Computed values

Q: What does revPBE give for a (111) surface slab of FeNi<sub>3</sub> (t ≈ 10 Å, outermost Ni atoms replaced with Pt)?
A: The magnetization M is 1.14 Bohr magnetons per atom.

Task: estimate the LDA result for the (0001) surface of Mn3Ga (P63/mmc) (8.1 Å film).
Answer: magnetization M 0.21 Bohr magnetons per atom

Q: What does r²SCAN give for the (100) face of FeLiAs (P4/nmm, no. 129) (7.6 Å thick layer)?
A: The magnetization M is 0.80 Bohr magnetons per atom.

Task: estimate the LDA result for the (100) surface of Cu2Sb-type MnAlGe (P4/nmm) (5.8 Å film).
Answer: magnetization M 0.87 Bohr magnetons per atom

Task: estimate the GGA-PBEsol result for the (100) face of FeSr<sub>2</sub>O<sub>3</sub>Cl (P4/nmm, no. 129) (3.9 Å thick layer) (remark: not the ground state).
Answer: magnetization M 0.71 Bohr magnetons per atom

Task: estimate the GGA-PBEsol result for a (0001) surface slab of Ce<sub>2</sub>O<sub>3</sub> (~12 Å thick).
Answer: magnetization M 0.40 Bohr magnetons per atom

Task: estimate the vdW-DF-C09 result for the (001) face of AuNi (C2/m, no. 12) (17.1 Å thick layer).
Answer: magnetization M 0.21 Bohr magnetons per atom

Q: What does r²SCAN+rVV10 give for the (001) face of MnLaSi<sub>2</sub> (Cmcm, no. 63) (6.0 Å thick layer)?
A: The magnetization M is 0.66 Bohr magnetons per atom.

Q: What does GGA-PBE give for the (110) face of MnVN (I4<sub>1</sub>md, no. 109) (7.0 Å thick layer)?
A: The magnetization M is 0.54 Bohr magnetons per atom.

Task: estimate the r²SCAN result for double perovskite WNiBa<sub>2</sub>O<sub>6</sub>.
Answer: magnetization M 0.20 Bohr magnetons per atom

Task: estimate the r²SCAN result for the (110) face of PbFeRu<sub>2</sub> (Fm-3m, no. 225) (4.4 Å thick layer).
Answer: magnetization M 1.50 Bohr magnetons per atom

Task: estimate the r²SCAN+rVV10 result for the (010) face of RuMnP<sub>2</sub> (Pmc2<sub>1</sub>, no. 26) (6.1 Å thick layer).
Answer: magnetization M 0.67 Bohr magnetons per atom

Task: estimate the RPBE result for MnFe2Co (P4mm).
Answer: magnetization M 1.98 Bohr magnetons per atom

Q: What does GGA-PBEsol give for a two-dimensional crystal of CrBr<sub>3</sub>?
A: The magnetization M is 0.75 Bohr magnetons per atom.

Task: estimate the RPBE result for a (111) film of Co (about 8 Å thick, with Fe for the outermost Co).
Answer: magnetization M 2.06 Bohr magnetons per atom

Task: estimate the GGA-PBE result for the (100) face of rutile VO<sub>2</sub> (P4<sub>2</sub>/mnm, no. 136) (6.8 Å thick layer).
Answer: magnetization M 0.33 Bohr magnetons per atom

Task: estimate the r²SCAN result for NbVO<sub>4</sub> (Pmma, no. 51).
Answer: magnetization M 0.33 Bohr magnetons per atom

Task: estimate the LAK result for Ti<sub>4</sub>FeMnO<sub>8</sub> (F-43m, no. 216) (remark: doubtful).
Answer: magnetization M 0.36 Bohr magnetons per atom

Q: What does GGA-PBE give for the (110) surface of L10 FePd (P4/mmm) (5.7 Å film)?
A: The magnetization M is 1.73 Bohr magnetons per atom.

Task: estimate the GGA-PBEsol result for VS2 (P63/mmc).
Answer: magnetization M 0.17 Bohr magnetons per atom

Task: estimate the GGA-PBEsol result for EuZn2P2 (P-3m1).
Answer: magnetization M 1.40 Bohr magnetons per atom
Experiment gives it a saturation moment per atom of 1.36 μB (trigonal CaAl2Si2-type, single crystal, 2 K, SQUID magnetisation isotherm).

Task: estimate the GGA-PBEsol result for a (111) surface slab of Fe (t ≈ 8 Å, outermost Fe atoms replaced with Co) (remark: doubtful).
Answer: magnetization M 1.72 Bohr magnetons per atom

Q: What does GGA-PBEsol give for FeCo (Pm-3m, no. 221)?
A: The magnetization M is 2.21 Bohr magnetons per atom.
In the lab, it shows a saturation moment per atom of 2.4 μB (nearly complete atomic order).

Task: estimate the GGA-PBE result for the (010) face of MnCd<sub>2</sub>S<sub>3</sub> (Imm2, no. 44) (18.1 Å thick layer).
Answer: magnetization M 0.83 Bohr magnetons per atom

Task: estimate the GGA-PBE result for the (010) face of MnNa<sub>2</sub>Cl<sub>4</sub> (Pbam, no. 55) (6.0 Å thick layer).
Answer: magnetization M 0.71 Bohr magnetons per atom

Task: estimate the GGA-PBE result for the (110) face of Ni<sub>3</sub>Fe<sub>2</sub>Ru (P4/mmm, no. 123) (7.1 Å thick layer).
Answer: magnetization M 1.30 Bohr magnetons per atom

Q: What does GGA-PBE give for a (111) film of Cu (about 10 Å thick, with Ni for the outermost Cu) (remark: doubtful)?
A: The magnetization M is 0.14 Bohr magnetons per atom.

Task: estimate the GGA-PBE result for the (010) face of CoFe<sub>3</sub> (Cmmm, no. 65) (4.0 Å thick layer).
Answer: magnetization M 2.47 Bohr magnetons per atom

Task: estimate the MS2 result for NiCoFe<sub>2</sub> (Pmma, no. 51).
Answer: magnetization M 1.91 Bohr magnetons per atom

Q: What does vdW-DF give for the (100) surface of CoNi6 (C2/m) (9.9 Å film)?
A: The magnetization M is 0.80 Bohr magnetons per atom.

Q: What does GGA-PBE give for a (001) film of MgO (about 8 Å thick, with Ni for the outermost Mg)?
A: The magnetization M is 0.43 Bohr magnetons per atom.

Task: estimate the GGA-PBEsol result for the (110) face of Al<sub>2</sub>CoMn (P4/mmm, no. 123) (5.9 Å thick layer).
Answer: magnetization M 0.80 Bohr magnetons per atom